First-principles data

Calculations on Pd5Al3 [Pbam] (+1.5% biaxial strain in the (010) plane) with GGA-PBEsol yield an a of 5.438 Å, a lattice parameter b of 10.35 Å, a lattice constant c of 4.076 Å, a mass per unit volume of 8.879 g cm⁻³, a mean nearest-neighbor separation of 2.543 Å and a min. Pd–1NN distance of 2.479 Å. As measured, Pd5Al3 (Pbam) has a = 5.35, b = 10.41, c = 4.03 Å (diffraction, on the paper's own axes). As measured, unstrained Pd5Al3 (Pbam) has a density of 9.073 g/cm³ (X-ray).